Calculated properties

- BaSr<sub>4</sub>O<sub>5</sub> (barium strontium oxide) in R-3m, rhombohedral: r²SCAN+rVV10 formation energy per atom -2.97 eV/atom
- RbSiH<sub>2</sub>F<sub>3</sub> in R3m, rhombohedral: r²SCAN+rVV10 formation energy per atom -2.19 eV/atom
- RbNi2GeO3(AsO4) in R-3: r²SCAN+U+rVV10 formation energy per atom -1.65 eV/atom
- Ta<sub>3</sub>Sb (tantalum antimonide) in P4/nmm, tetragonal: r²SCAN average volume per atom 20.5 Å³ per atom [measured: Ta3Sb (Pm-3n): volume 18.24 Å³/atom (diffraction)]
- LiNi2H3 in I4/mmm: r²SCAN B<sub>0</sub> 130 GPa
- Mg<sub>2</sub>SeS<sub>3</sub> in P2<sub>1</sub>, monoclinic: r²SCAN+rVV10 G-modulus 40 GPa, Young's modulus 100 GPa
- Ca<sub>2</sub>MgMoO<sub>6</sub> (calcium magnesium molybdenum oxide) in P-1, triclinic: HSE computed minimum vertical gap between the valence and conduction bands 3.76 eV, computed band-gap energy (incl. SOC) 3.68 eV
- NiHf(BO<sub>3</sub>)<sub>2</sub> in R-3, rhombohedral: r²SCAN+U largest atom-resolved magnetic moment 1.74 μ_B, magnetization 0.00 T, E(lowest non-FM order) − E(FM) -1 meV per magnetic atom
- RbThAgPo<sub>3</sub> in Cmcm, orthorhombic: r²SCAN+rVV10 average volume per atom 36.9 Å³ per atom
- CaRe<sub>2</sub>O<sub>8</sub> (calcium rhenium oxide) in P-3m1, trigonal: r²SCAN mass density 4.37 g/cm3, cohesive energy 5.79 eV/atom [measured: CaRe2O8 (phase not stated): density 4.94 g/cm³]
- Be2GaPN4 in Pc: HSE computed VBM–CBM gap 6.52 eV
- MoSi<sub>2</sub>P<sub>4</sub> in R3m, rhombohedral: r²SCAN mass density 3.43 g/cm3, formation energy with respect to competing phases -15 meV per atom, cohesive energy 4.43 eV/atom